DFT results

HfZr<sub>3</sub>Si<sub>4</sub> (space group Pm); PBEsol; formation energy -0.99 eV/atom
ZrPI, sheet, +3% biaxial strain in its plane; PBEsol (remark: doubtful); ionisation energy 6.60 eV
NbAg<sub>3</sub> (space group Pm-3m); r2SCAN (remark: doubtful: it includes the strain energy of another functional's geometry); formation energy 0.63 eV/atom
SrCuSb (space group F-43m); PET-OMat-S (machine-learned potential); V/N 26.2 Å3/atom
SnSi<sub>3</sub> (space group R3m); GFN1-xTB (tight binding); V/N 24.1 Å3/atom
Zn3GaN (space group Pm-3m); PET-OMAD-S (machine-learned potential); polycrystalline shear modulus in the Voigt-Reuss-Hill approximation 11.49 GPa; Young's modulus (Voigt–Reuss–Hill average) 33.17 GPa; elastic tensor component C<sub>11</sub> 109.3 GPa; elastic tensor component C<sub>12</sub> 92.11 GPa; elastic tensor component C<sub>44</sub> 13.97 GPa; ν<sub>H</sub> 0.444
TiTaWSi<sub>6</sub> (space group P2); PBEsol; formation energy -0.57 eV/atom
Cd<sub>4</sub>SSe<sub>3</sub> (space group P4/mmm); r²SCAN+rVV10; crystal density 6.749 g/cc; average nearest-neighbour interatomic distance 2.760 Å; lattice parameter along the a axis 3.971 Å; cell length c 11.21 Å; average distance from the Cd site to its 6 nearest neighbors 2.806 Å
PtNi<sub>3</sub>SiGe<sub>3</sub> (space group Pm), (001) biaxial strain, ε = -1%; MACE-MPA-0 (machine-learned potential); E<sub>strain</sub> 1.776 meV per atom; average in-plane normal stress (+ tensile, − compressive) -2.039 GPa
Y<sub>2</sub>ScInN<sub>4</sub> (space group I4/mmm), (110) biaxial strain, ε = +1%; PBE; calculated bandgap energy 0.32 eV
brunogeierite (GeFe<sub>2</sub>O<sub>4</sub>), +2.4% equibiaxial strain in (110), other strain components zero; MACE-MPA-0 (machine-learned potential); E<sub>strain</sub> 13.95 meV per atom; average in-plane normal stress (+ tensile, − compressive) 7.978 GPa
rock-salt LaP, same cell size and shape as LaSe; PBE+D3 (remark: without LO-TO splitting); maximum zone-center phonon frequency (no LO-TO splitting) 165 1/cm
TiAl2 (space group Cmmm); MEAM (force field); V/N 16.5 Å3/atom; vs measured: volume = 16.09 Å³/atom (diffraction)
Sn3GeSi2 (space group P3m1); SevenNet-l3i5 (machine-learned potential); polycrystalline shear modulus in the Voigt-Reuss-Hill approximation 21.69 GPa; Young's modulus (Voigt–Reuss–Hill average) 56.59 GPa; elastic tensor component C<sub>11</sub> 77.99 GPa; elastic tensor component C<sub>12</sub> 31.60 GPa; elastic tensor component C<sub>13</sub> 31.92 GPa; elastic tensor component C<sub>33</sub> 87.24 GPa
Hg2SeTe (space group P3m1), on the lattice of Cd2SeTe; PET-OMat-S (machine-learned potential); polycrystalline shear modulus in the Voigt-Reuss-Hill approximation 12.64 GPa; Young's modulus (Voigt–Reuss–Hill average) 34.39 GPa; elastic tensor component C<sub>11</sub> 59.39 GPa; elastic tensor component C<sub>12</sub> 35.84 GPa; elastic tensor component C<sub>13</sub> 27.55 GPa; elastic tensor component C<sub>33</sub> 68.39 GPa
Ni4GeSi (space group R-3m); PBEsol; crystal density 7.401 g/cc
KRbAl<sub>2</sub>Ge<sub>2</sub>O<sub>8</sub> (space group P3), (0001) biaxial strain, ε = +2%; SevenNet-0 (machine-learned potential); E<sub>strain</sub> 4.252 meV per atom; average in-plane normal stress (+ tensile, − compressive) 2.043 GPa
WMoNi<sub>2</sub> (space group Pmm2); PBEsol; lattice parameter along the a axis 2.618 Å; b lattice parameter 4.244 Å; cell length c 4.615 Å; crystal density 12.87 g/cc; average nearest-neighbour interatomic distance 2.579 Å; minimum first-shell coordination distance d<sub>min</sub> of W 2.589 Å
K<sub>2</sub>ZnH<sub>2</sub>Br<sub>2</sub> (space group P4/mmm); MACE-MPA-0+D3(BJ) (machine-learned potential); V/N 22.5 Å3/atom
MnP-type ZrTe, +1% axial strain in the [100] direction; PBE; calculated bandgap energy 0.00 eV
CoNi<sub>3</sub>Si<sub>8</sub> (space group R-3m), +1% equibiaxial strain in (0001), other strain components zero; PET-MAD-S 1.6 (machine-learned potential); E<sub>strain</sub> 2.940 meV per atom; average in-plane normal stress (+ tensile, − compressive) 3.518 GPa
CuNi<sub>3</sub>Sn<sub>2</sub>Bi (space group Cm), -1% axial strain in the [001] direction; PBE; V/N 17.8 Å3/atom
Ru<sub>2</sub>AlNi (space group P2/m), at 5 GPa; r2SCAN; V/N 12.7 Å3/atom
Sc<sub>3</sub>Ga<sub>2</sub>N<sub>5</sub> (space group I4/mmm); HSE06; calculated bandgap energy 1.56 eV